DFT-r2SCAN predicts that Ti$_4$EuBa$_3$O$_{10}$ (I4/mmm) has a ΔE$_f$ of -3.14 eV/atom.

optB88-vdW gives Ba2CoZnO2S2 (P3m1) a max. atomic spin moment m$_s$ of 2.441 Bohr magnetons.

SevenNet-l3i5 (machine-learned potential) predicts that Co2PtNi2Al5 (P4mm) has a bulk elastic modulus of 169 GPa.

SevenNet-l3i5 (machine-learned potential) predicts that AuNi$_4$Mn (P-1) (remark: not the ground state) has a VRH shear modulus G of 47.67 GPa, a Young's modulus (Voigt–Reuss–Hill average) of 130.9 GPa, a largest normal-mode wavenumber at the simulation cell's Brillouin-zone center of 253.9 cm⁻¹, a Poisson's ratio from the Hill-averaged bulk and shear moduli of 0.373, a polycrystalline P-wave velocity of 4.644 km s⁻¹ and a shear sound speed (polycrystalline) of 2.093 km s⁻¹.

DFT-r2SCAN gives V$_2$HfN$_3$ (P2$_1$/m) (lattice fixed to that of HfTi$_2$N$_3$) a density of states N(E) averaged over approximately E$_F$ ± 0.4 eV of 0.454 states/eV per atom.

DFT-PBEsol gives Co$_3$Ta (R-3m) a density of states N(E) averaged over approximately E$_F$ ± 0.4 eV of 1.121 states/eV per atom.

r²SCAN+SOC gives AgZrSc$_4$ (P4/mmm) (remark: doubtful: it includes the strain energy of another functional's geometry) a ΔE$_f$ of -0.06 eV/atom.

SevenNet-l3i5 (machine-learned potential) gives NbAlO$_4$ (Cmcm) an average volume per atom of 12.3 Å³ per atom.

SCAN predicts that Al$_7$PSb$_6$ (I-4m2) (+1.5% axial strain in the [100] direction) has a calculated VBM–CBM gap of 0.99 eV.

DFT-PBEsol gives PtNa$_2$C$_6$N$_6$ (P-31m) ((0001) biaxial strain, ε$_∥$ = +1.5%, ε$_⊥$ = 0) a calculated VBM–CBM gap of 5.66 eV.

DFT-HSE06 gives MnCs$_2$F$_4$ (I4/mmm) (remark: not the ground state) a ΔE$_f$ of -2.87 eV/atom.

DFT (LDA) gives C$_6$H$_2$Br$_4$ (P2$_1$/c) an average volume per atom of 16.5 Å³ per atom.

MS-B86bl predicts that MoO$_3$-II ((001) in-plane biaxial strain of -1.5%) has an E$_{onset}$ (α = 10 μm⁻¹) of 3.192 eV, a R(589 nm) of 21.73 %, an index of refraction n for 589 nm light of 2.746, an extinction coefficient at 589 nm of 0.000, an index of refraction n for 193 nm light of 1.578 and an extinction coefficient at 193 nm of 1.262. In experiments on unstrained MoO3 (Pnma), the refractive index is 2.3.

DFT-PBEsol predicts that Nb$_6$PbSe$_{16}$ (Amm2) has an average volume per atom of 25.4 Å³ per atom.

DFT-PBEsol gives ordered PbS₀.₂₅Se₀.₂₅Te₀.₅ (Imma) (sheared by +3% between the [010] and [001] axes) (remark: doubtful: the gap is so narrow that the bands may be inverted) an electron effective mass m* of 0.11 m_e.

DFT-r2SCAN predicts that GaZn$_3$Au$_4$Ca$_2$ (P-4m2) (-4.5% axial strain in the [110] direction) has an average strain perpendicular to the loading direction of 1.639 %.

EAM (force field) predicts that MoTi$_3$ (Imma) (remark: doubtful: it relaxed to a cell whose proportions differ from the given one's by over 8%; without LO-TO splitting) has a highest phonon wavenumber at q = 0 (without LO–TO splitting) of 320 cm⁻¹.

DFT-r2SCAN gives PtI$_2$Br (C2/c) ((001) in-plane biaxial strain of -2%) a calculated VBM–CBM gap of 0.35 eV.

r²SCAN+rVV10 predicts that ordered Ta$_{0.8}$Nb$_{0.2}$W (P4/mmm) has a ΔE$_f$ of -0.09 eV/atom.

TASK gives VCu$_3$SSe$_3$ (R3m) a hole effective mass m$_h$* harmonically averaged over directions of 0.687 m_e.

DFT-PBEsol gives LaO$_2$ (C2/m) a bulk elastic modulus of 131 GPa.

BEEF-vdW predicts that Zr2MnRh (Cmmm) has a ΔE$_f$ of -0.49 eV/atom.

DFT-PBEsol gives CuTi$_3$ (Pm-3m) ((110) in-plane biaxial strain of -1%) a density of states N(E) averaged over approximately E$_F$ ± 0.2 eV of 1.632 states/eV per atom, a mean Fermi speed of 1.662 10⁵ m/s and an E$_{strained}$ − E$_{unstrained}$ of 0.682 meV/atom.

r²SCAN+D3(BJ) predicts that Pt$_2$Nb$_2$S$_7$Te (Pm) has an average volume per atom of 21.2 Å³ per atom.

DFT-HSE06 gives Ag3Zn6Ga2BO12 (I222) (+1.5% biaxial strain in the (010) plane) a calculated VBM–CBM gap of 1.69 eV.

PET-OMat-S (machine-learned potential) gives IrCr$_5$ (P4/mmm) (remark: without LO-TO splitting) a highest phonon wavenumber at q = 0 (without LO–TO splitting) of 313 cm⁻¹.

DFT-HSE06 gives Hg$_3$PI$_3$ (Pm) an electron effective mass m* of 0.15 m_e.

DFT-PBEsol gives rock-salt HgTe (Fm-3m) (at 1 GPa) an average volume per atom of 26.7 Å³ per atom. As measured, HgTe (F-43m) at ambient pressure has a volume of 34.01 Å³/atom (diffraction).

r²SCAN+D4 gives C$_4$H$_6$O$_2$Te$_2$ (P-1) (remark: doubtful) an electron effective mass m* of 2.22 m_e.

DFT-PBEsol predicts that MoCu5 (P-62m) has a bulk elastic modulus of 187 GPa.

DFT-r2SCAN gives ordered Sr$_{0.8}$Ba$_{0.2}$S (I4/m) an average volume per atom of 28.8 Å³ per atom.

DFT-PBEsol gives Al$_2$Cu$_2$PtIr (Fmm2) a calculated VBM–CBM gap of 0.00 eV.